WAsBr (#187) | DFT (r2SCAN) | N(E) within ~0.2 eV of EF 0.683 states/eV per atom
NbNiSi (#216), -1.5% isotropic strain within the (111) plane | LDA (VWN) | N(E) within ~0.2 eV of EF 0.886 states/eV per atom | average Fermi velocity 3.242 10⁵ m/s
AlB2-type CrB2, at p = 8 GPa | AM05 | N(E) within ~0.2 eV of EF 0.745 states/eV per atom | average Fermi velocity 3.079 10⁵ m/s | spin polarization near the Fermi level 19.73 % | maximum local spin moment 0.152 Bohr magnetons; vs experiment: CrB2 (hexagonal C32 (AlB2-type), P6/mmm) at ambient pressure: ordered moment = 0.5 μB (single crystal, for Cr, neutron scattering)
WPdGe (#189), at the lattice parameters of TiPdGe | DFT (PBEsol) | N(E) within ~0.2 eV of EF 0.771 states/eV per atom
KCuVN2 (P-4m2) | DFT (r2SCAN) | N(E) within ~0.2 eV of EF 0.252 states/eV per atom | spin polarization near the Fermi level 96.37 % | maximum local spin moment 1.104 Bohr magnetons
Ta2VC3 (#71), +0.75% isotropic strain within the (100) plane | RPBE | N(E) within ~0.2 eV of EF 0.419 states/eV per atom
Fe3C2 (#139), +1.5% (001) biaxial strain, out-of-plane dimension fixed | DFT (PBE) | N(E) within ~0.2 eV of EF 1.002 states/eV per atom | spin polarization near the Fermi level -43.44 % | maximum local spin moment 2.131 Bohr magnetons | average of the two in-plane principal stresses (tension taken as positive) 7.332 GPa
TaW2Mo (#10), +2.25% isotropic strain within the (001) plane | rSCAN | N(E) within ~0.2 eV of EF 0.387 states/eV per atom | average Fermi velocity 7.443 10⁵ m/s
rutile VO2 (P42/mnm) | DFT (PBEsol) | N(E) within ~0.2 eV of EF 0.503 states/eV per atom | spin polarization near the Fermi level 83.02 %
WS3 (#221) | LDA (VWN) | N(E) within ~0.2 eV of EF 0.637 states/eV per atom | average Fermi velocity 5.414 10⁵ m/s
Ti4CN3 (#12), +1.6% [100] uniaxial strain | DFT (PBEsol) | N(E) within ~0.2 eV of EF 0.356 states/eV per atom | energy relative to the unstrained structure 3.408 meV/atom | uniaxial stress (tension positive) 7.392 GPa
B2 NbRu (Pm-3m) | WC | N(E) within ~0.2 eV of EF 1.531 states/eV per atom | average Fermi velocity 3.451 10⁵ m/s
Nb3Co3SnGeSi2 (#6) | DFT (r2SCAN) | N(E) within ~0.2 eV of EF 0.774 states/eV per atom
Ni2SSe (#166) | TPSS | N(E) within ~0.2 eV of EF 0.646 states/eV per atom | average Fermi velocity 4.976 10⁵ m/s
Ba2FeNbO6 (P4/mmm), +2% biaxial strain in the (001) plane | DFT (PBEsol) | N(E) within ~0.2 eV of EF 0.275 states/eV per atom | spin polarization near the Fermi level -35.86 % | maximum local spin moment 3.376 Bohr magnetons | energy relative to the unstrained structure 9.180 meV/atom | average of the two in-plane principal stresses (tension taken as positive) 5.467 GPa
AlB2 (#191), +2.25% (10-10) biaxial strain, out-of-plane dimension fixed | DFT (PBE) (remark: doubtful) | N(E) within ~0.2 eV of EF 0.130 states/eV per atom
L12 ScGa3 (#221) | DFT (r2SCAN) (remark: doubtful) | N(E) within ~0.2 eV of EF 0.424 states/eV per atom | average Fermi velocity 6.304 10⁵ m/s
ThCu2 (P6/mmm) | DFT-LDA | N(E) within ~0.2 eV of EF 0.697 states/eV per atom | average Fermi velocity 4.188 10⁵ m/s
CrMnSe2 (#164), at p = 10 GPa | DFT (r2SCAN) (remark: not the ground state) | N(E) within ~0.2 eV of EF 0.441 states/eV per atom | spin polarization near the Fermi level 18.47 % | maximum local spin moment 3.873 Bohr magnetons
MoReSTe3 (#156) | rev-vdW-DF2 | N(E) within ~0.2 eV of EF 0.594 states/eV per atom
Nb2MoN3 (#187) | DFT (r2SCAN) | N(E) within ~0.2 eV of EF 0.371 states/eV per atom
HfZrN2 (#187) | DFT (PBE) | N(E) within ~0.2 eV of EF 0.258 states/eV per atom
TiVSi2 (R-3m) | DFT (PBEsol) | N(E) within ~0.2 eV of EF 0.670 states/eV per atom | average Fermi velocity 2.796 10⁵ m/s | free-carrier plasma energy averaged over all directions 3.219 eV | in-plane Drude plasma frequency 3.579 eV | free-carrier plasma energy in the c direction 2.337 eV | ρ0λ averaged over transport directions 14.81 10⁻¹⁶ Ω m²
RuCo3Si4 (#146) | DFT (PBEsol) | N(E) within ~0.2 eV of EF 0.590 states/eV per atom | spin polarization near the Fermi level -43.35 % | maximum local spin moment 0.276 Bohr magnetons